Computed values

[PBE+D3(BJ)] HgPBr (Cm), +1.5% (001) biaxial strain, out-of-plane dimension fixed: D(E) averaged from about 0.2 eV below to about 0.2 eV above EF = 0.096 states/eV per atom, E(ε) − E(0) = 3.467 meV per atom, mean biaxial stress (tension positive) = 1.332 GPa
[GGA-PBE] cubic perovskite SrTiO3, -3% (111) biaxial strain, out-of-plane dimension fixed: calculated band gap Eg = 1.92 eV [experimental value: unstrained SrTiO3 (Pm-3m): band gap 3.2 eV (bulk)]
[GGA-PBE] Ba3HfNb2O9 (P4/mmm): cell volume per atom = 14.3 Å³ per atom
[GGA-PBE] ordered Sn0.25Ge0.75Te (C2/m), -2.4% strain applied along the [100] axis (remark: doubtful: the gap is so narrow that the bands may be crossed or inverted): calculated smallest valence-to-conduction band gap at the same k-point = 0.234 eV
[GGA-PBE] YSc3O6 (R3), under biaxial strain of +4.5% in the (11-20) plane: cell volume per atom = 13.1 Å³ per atom
[rigid-ion Morse (force field)] cubic BaTiO3, under biaxial strain of -0.8% in the (001) plane: E(ε) − E(0) = 1.094 meV per atom, mean biaxial stress (tension positive) = -1.728 GPa
[HSE06@PBE] NaLaZr2O6 (Pmm2), at 3 GPa: calculated smallest valence-to-conduction band gap at the same k-point = 5.718 eV
[vdW-DF-C09] ordered TiPdGe0.5Si0.5 (Pmn21) (remark: doubtful: the average over energy may be far from the value at the Fermi level itself, and can even change the other way): D(E) averaged from about 0.4 eV below to about 0.4 eV above EF = 0.489 states/eV per atom
[HSE06@PBE] ordered Mg0.375Cd0.25Zn0.375O (P3m1): calculated smallest valence-to-conduction band gap at the same k-point = 2.183 eV
[GFN1-xTB (tight binding)] zinc-blende InAs, under biaxial strain of +1.2% in the (111) plane (remark: without LO-TO splitting): top zone-centre optical mode = 225 cm⁻¹ [experimental value: unstrained InAs (F-43m): highest zone-centre phonon 221.8 cm⁻¹ (polycrystal, 295 K, micro-Raman)]
[PBE+D3(BJ)] ordered Hf0.75Zr0.25S1.5Se0.5 (Cm): directionally averaged hole effective mass (harmonic mean) = 0.265 m0
[r2SCAN meta-GGA] BeReN2 (P63/mmc): ΔEf = -0.15 eV per atom
[PET-MAD-S 1.6 (machine-learned potential)] ZnSiP2 (Ama2): ΔEf = -0.35 eV per atom [experimental value: ZnSiP2 (I-42d): formation enthalpy -123.9 kJ/mol]
[PET-OMat-S+D3(BJ) (machine-learned potential)] tetragonal rutile SnO2: stiffness matrix element C11 = 56.72 GPa, stiffness matrix element C12 = 313.1 GPa, stiffness matrix element C13 = 133.5 GPa, stiffness matrix element C33 = 379.4 GPa, stiffness matrix element C44 = 88.29 GPa [experimental value: C11 262 GPa (single crystal, ultrasonic pulse superposition), C12 177.2 GPa (cassiterite (rutile structure), 298 K), C13 155.5 GPa (single crystal), C33 449.6 GPa (single crystal), C44 103 GPa (single crystal, ultrasonic pulse superposition)]
[GGA-PBEsol] Cr2O3S3 (Cmmm): cell volume per atom = 16.1 Å³ per atom
[GGA-PBEsol] Zr2TiPdSi4 (Pm), +4.5% strain applied along the [001] axis: D(E) averaged from about 0.2 eV below to about 0.2 eV above EF = 0.435 states/eV per atom, E(ε) − E(0) = 8.279 meV per atom, applied uniaxial stress (σ > 0 for tension) = 3.599 GPa
[GGA-PBEsol] Li2VGaO4 (P2/m): D(E) averaged from about 0.2 eV below to about 0.2 eV above EF = 0.350 states/eV per atom, spin polarisation of the electronic states near the Fermi level = 100 %, maximum spin magnetic moment on a single atom = 1.801 Bohr magnetons
[GGA-PBEsol] Sc2In2Al3N7 (R3m): CBM effective mass = 0.52 m0
[MACE-MPA-0 (machine-learned potential)] W2CoAl5 (P4/mmm): cell volume per atom = 14.2 Å³ per atom
[GGA-PBE] Ba2ZrTiO6 (P4/mmm), -1.5% biaxial strain in the (110) plane: strain component in the direction normal to (110) = 0.998 %
[PBE+D3(BJ)] WVS4 (P-3m1), +2% biaxial strain in the (0001) plane: strain component in the direction normal to (0001) = -0.703 %
[HSE06 hybrid DFT] GeBi2Se2Te2 (R3m) (remark: doubtful: the step to a band edge, which was taken from another method's bands, may not hold here): calculated smallest valence-to-conduction band gap at the same k-point = 0.280 eV
[GFN1-xTB (tight binding)] InGa3N3Sb (P3m1), under biaxial strain of -1.5% in the (0001) plane: E(ε) − E(0) = 4.135 meV per atom, mean biaxial stress (tension positive) = -3.219 GPa
[HSE06 hybrid DFT] Zr3Si3N8 (R3): calculated smallest valence-to-conduction band gap at the same k-point = 3.701 eV